LaBiLu2O6 (space group P-3m1)
functional: PBE
calculated density: 8.184 g/cm3
mean nearest-neighbour (NN) spacing: 2.224 Å
a: 3.770 Å
c-axis lattice parameter: 13.09 Å
⟨dNN⟩ (Lu site, 2-fold coordination): 2.167 Å

Al2 Lu1 O6 Ti1 (space group P4/mmm, No. 123)
functional: PBE
calculated density: 6.351 g/cm3
mean nearest-neighbour (NN) spacing: 1.977 Å
a: 5.167 Å
c-axis lattice parameter: 3.651 Å
⟨dNN⟩ (Ti site, 12-fold coordination): 2.580 Å

half-Heusler ScPtSb (space group F4̄3m, No. 216)
functional: PBE
calculated density: 9.204 g/cm3
mean nearest-neighbour (NN) spacing: 2.768 Å
a: 6.391 Å
⟨dNN⟩ (Pt site, 8-fold coordination): 2.768 Å
measured: a = 6.312 Å (powder)

Cd3 Mg1 O6 Zn2 (space group P3m1, No. 156), P3m1 atomic arrangement with 12% mixed pairs
functional: PBE
calculated density: 5.572 g/cm3
mean nearest-neighbour (NN) spacing: 2.062 Å
a: 3.445 Å
c-axis lattice parameter: 34.12 Å

K2OsBr6 (space group Fm-3m), -1% uniaxial strain along [001]
functional: PBEsol
calculated density: 4.683 g/cm3
mean nearest-neighbour (NN) spacing: 2.724 Å
minimum first-shell coordination distance d_min of Br: 2.472 Å
longest Br bond length in the first coordination shell: 2.476 Å
average Poisson strain: 0.380 %

Cd1 Pb1 Te2 (space group P3m1, No. 156)
functional: r2SCAN
calculated density: 5.839 g/cm3
mean nearest-neighbour (NN) spacing: 2.911 Å
a: 4.631 Å
c-axis lattice parameter: 8.800 Å
⟨dNN⟩ (Pb site, 4-fold coordination): 3.171 Å

Pb1 Si1 Sn2 (space group P3m1, No. 156)
functional: PBE
calculated density: 5.883 g/cm3
mean nearest-neighbour (NN) spacing: 2.714 Å
a: 4.509 Å
c-axis lattice parameter: 7.579 Å
⟨dNN⟩ (Pb site, 4-fold coordination): 2.890 Å

theta-TaN (space group P6̄m2, No. 187)
functional: PBEsol
calculated density: 15.25 g/cm3
mean nearest-neighbour (NN) spacing: 2.215 Å
a: 2.923 Å
c-axis lattice parameter: 2.870 Å
shortest Ta nearest-neighbor distance: 2.215 Å
measured: a = 2.934, c = 2.883 Å (powder XRD refinement); TaN (hexagonal): density 13.7 g/cm³ (298 K)

HfWSiC (space group Pmmm)
functional: PBE
calculated density: 11.51 g/cm3
mean nearest-neighbour (NN) spacing: 2.410 Å
a: 3.342 Å
b-axis lattice constant: 3.472 Å
c-axis lattice parameter: 5.004 Å
⟨dNN⟩ (C site, 14-fold coordination): 2.896 Å

Au6 Rb4 S5 (space group P31m, No. 157)
functional: PBEsol
calculated density: 6.269 g/cm3
mean nearest-neighbour (NN) spacing: 2.594 Å
a: 9.995 Å
c-axis lattice parameter: 5.156 Å
mean first-shell distance at the Rb site: 3.729 Å

Co1 F4 Mn1 (space group Cmmm, No. 65)
functional: PBEsol
calculated density: 4.365 g/cm3
mean nearest-neighbour (NN) spacing: 2.029 Å
a: 6.707 Å
b-axis lattice constant: 6.707 Å
c-axis lattice parameter: 3.211 Å
⟨dNN⟩ (Co site, 6-fold coordination): 2.038 Å

Cd1 Mn1 O6 Ti2 (space group R3̄, No. 148), R3̄ atomic arrangement with 0% mixed pairs
functional: PBE
remark: not the ground state
calculated density: 5.143 g/cm3
mean nearest-neighbour (NN) spacing: 1.950 Å
a: 5.230 Å
c-axis lattice parameter: 29.37 Å

BaCoS2 (space group P4/nmm)
functional: PBEsol
calculated density: 5.352 g/cm3
mean nearest-neighbour (NN) spacing: 2.450 Å
a: 4.299 Å
c-axis lattice parameter: 8.741 Å
⟨dNN⟩ (Co site, 5-fold coordination): 2.269 Å
measured: a = 4.568, c = 8.942 Å (diffraction)

Ga1 In2 Sb3 (space group P3m1, No. 156)
functional: PBE
calculated density: 5.352 g/cm3
mean nearest-neighbour (NN) spacing: 2.783 Å
a: 4.597 Å
c-axis lattice parameter: 11.27 Å
⟨dNN⟩ (Sb site, 4-fold coordination): 2.817 Å

Al2 B2 P1 Sb3 (space group P6̄m2, No. 187)
functional: PBE+D3(BJ)
calculated density: 4.855 g/cm3
mean nearest-neighbour (NN) spacing: 2.451 Å
a: 3.487 Å
c-axis lattice parameter: 15.33 Å
⟨dNN⟩ (Sb site, 3-fold coordination): 2.597 Å

Mg1 Sb2 (space group Amm2, No. 38)
functional: PBEsol
calculated density: 5.764 g/cm3
mean nearest-neighbour (NN) spacing: 3.014 Å
a: 4.249 Å
b-axis lattice constant: 4.072 Å
c-axis lattice parameter: 17.84 Å
shortest Mg nearest-neighbor distance: 2.948 Å